{"compound": "VMo3S4Se4", "space_group": "P3m1", "system": "(0001) plane strained biaxially by +1%", "method": "PBE+D3(BJ)", "volume per atom [A^3/atom]": 19}
{"compound": "Co4TbP2", "space_group": "P42/mnm", "method": "GGA-PBE", "volume per atom [A^3/atom]": 13}
{"compound": "BSi2N", "space_group": "Pmm2", "method": "AM05", "volume per atom [A^3/atom]": 11}
{"compound": "ordered InP0.25As0.75", "space_group": "R3m", "system": "uniaxial strain ε = +1.2% along [11-20]", "method": "r²SCAN", "volume per atom [A^3/atom]": 28}
{"compound": "rock-salt NaI", "method": "GGA-PBE", "volume per atom [A^3/atom]": 35, "experiment": "volume = 33.90 Å³/atom (diffraction)"}
{"compound": "Al2AsSb", "space_group": "P3m1", "method": "GGA-PBEsol", "volume per atom [A^3/atom]": 26}
{"compound": "SnGeSi2O8", "space_group": "Pmmm", "method": "PBE+D3", "volume per atom [A^3/atom]": 10}
{"compound": "Nb2MgO6", "space_group": "P-421m", "system": "uniaxial strain ε = +0.75% along [110]", "method": "MACE-MPA-0 (machine-learned potential)", "volume per atom [A^3/atom]": 12, "experiment": "unstrained Nb2MgO6 (Pbcn): volume = 11.31 Å³/atom (diffraction)"}